First-principles data

Within r2SCAN+U, RbKMo2F6 (I4/mmm, tetragonal) is found to have a density of 3.89 g/cm³ and an energy above competing phases of 298 meV/atom.
KHgAs (P6_3/mmc, hexagonal) was studied in r2SCAN, where its density equals 5.83 g/cm³, its energy above competing phases equals -39 meV/atom, its cohesive energy equals 1.85 eV/atom and its states at Fermi level equals 0.03 per eV per atom.
Within r2SCAN, Sc3CoNi2Sb3 (I-4m2, tetragonal) is found to have a formation energy of -0.87 eV/atom.
Within r2SCAN, CoVO4 (Fmm2, orthorhombic) is found to have a density of 4.45 g/cm³, an energy above competing phases of 191 meV/atom, a cohesive energy of 5.26 eV/atom and a states at Fermi level of 0.19 per eV per atom.
In experiments on Bi (R-3m), the cohesive energy is 2.15 eV per atom (0 K). In experiments on Bi (trigonal, R-3m), the density is 9.79 g/cm³ (single crystal, 295 K). Bi-V was studied in r2SCAN+rVV10, where its density equals 11.36 g/cm³, its energy above competing phases equals 187 meV/atom, its cohesive energy equals 2.36 eV/atom and its states at Fermi level equals 0.62 per eV per atom.
Within r2SCAN, CoCN2 (P6_3/mmc, hexagonal) is found to have a largest atomic moment of 2.44 μB and a magnetisation of 0.00 T.
Ti2TaCo6Ge3 (I4/mmm) was studied in r2SCAN, where its magnetic moment equals 0.58 μB/atom.
LaYMn2O6 (R3, rhombohedral) (start: HSE06) was studied in DFT (HSE06), where its band gap of the HSE06 run from which G0W0 starts equals 0.64 eV.
Cr2F9 (P1, triclinic) was studied in r2SCAN+U, where its density equals 3.35 g/cm³ and its states at Fermi level equals 0.40 per eV per atom.
When GaSeI (phase not stated) is measured, the density is 4.23 g/cm³. GaSeI (P3m1) was studied in r2SCAN+rVV10, where its density equals 5.09 g/cm³, its energy above competing phases equals 46 meV/atom and its cohesive energy equals 2.99 eV/atom.
Cs2NiAs2 (Cmcm, orthorhombic) was studied in r2SCAN, where its formation energy equals -0.55 eV/atom.
K3La3Te2S4 (R-3m, rhombohedral) was studied in HSE06, where its calculated band gap equals 1.76 eV.
Within r2SCAN, Cs2NiGeBr6 (P-6m2, hexagonal) is found to have a density of 4.35 g/cm³, an energy above competing phases of 22 meV/atom and a cohesive energy of 3.03 eV/atom.
Within r2SCAN, Lu4Zn15 (C2/m, monoclinic) is found to have a formation energy of -0.32 eV/atom.
KSn3As3 (Pnma, orthorhombic) was studied in r2SCAN+rVV10, where its calculated least direct gap equals 0.89 eV.
Ag2MnO2 (C2/m) was studied in r2SCAN+rVV10, where its formation energy equals -1.18 eV/atom.
Within HSE06, FeSnS3 (Cc, monoclinic) is found to have a calculated least direct gap of 1.07 eV.
FeZr2S4 (Cm, monoclinic) was studied in r2SCAN, where its magnetic moment equals 0.00 μB/atom.
RbAuF4 (I4/mcm, tetragonal) was studied in HSE06, where its calculated band gap equals 4.70 eV.
Experiment gives FeI2 (P-3m1) a density of 5.32 g/cm³ and a cohesive energy of 2.47 eV per atom (heats of formation). Within r2SCAN, FeI2 (Pnnm) is found to have a density of 5.52 g/cm³ and a cohesive energy of 2.67 eV/atom.
SO3 (Cc, monoclinic) was studied in r2SCAN, where its Debye mean of the sound speeds equals 1.73 km/s, its highest sound speed in any direction equals 5.93 km/s, its lowest sound speed in any direction equals 0.97 km/s, its acoustic impedance of a polycrystal equals 7.4 MRayl and its least lattice thermal conductivity at 300 K by Cahill's model equals 0.62 W/(m K).
When Na2Mn2Si2O7 (P21/c) is measured, the volume is 12.86 Å³/atom (diffraction). Within PBEsol, Na2Mn2Si2O7 (C2, monoclinic) is found to have a volume of 13.2 Å³/atom.
Within r2SCAN+U+rVV10, 2H-BaCoO3 (P6_3/mmc, hexagonal) is found to have a calculated least direct gap of 1.44 eV.
VCr (Cmmm, orthorhombic) (no spin) was studied in r2SCAN, where its formation energy equals 0.08 eV/atom.
Within r2SCAN, EuGaBO4 (P6_3, hexagonal) is found to have a formation energy of -2.60 eV/atom.
RhVO4 (Pnc2, orthorhombic) was studied in HSE06, where its calculated least direct gap equals 1.74 eV.
Within r2SCAN, Cs2NaAgCl6 (Fm-3m, cubic) is found to have a density of 3.49 g/cm³, an energy above competing phases of 49 meV/atom and a cohesive energy of 2.83 eV/atom.
PtPb3Bi (P4_2/mnm, tetragonal) was studied in r2SCAN+rVV10, where its density equals 12.60 g/cm³, its energy above competing phases equals 4 meV/atom, its cohesive energy equals 3.75 eV/atom and its states at Fermi level equals 0.39 per eV per atom.
TiCuSi (P-62m, hexagonal) was studied in r2SCAN, where its magnetic moment equals 0.00 μB/atom.
Cs2Pb2S3 (Cm) was studied in r2SCAN, where its volume equals 38.5 Å³/atom.
NbVNi2Pt2 (P4/mmm, tetragonal) (no spin) was studied in r2SCAN, where its density equals 13.04 g/cm³, its cohesive energy equals 5.72 eV/atom and its states at Fermi level equals 0.63 per eV per atom.
FeTiF8 (C2/m, monoclinic) was studied in r2SCAN+U+rVV10, where its volume equals 12.2 Å³/atom.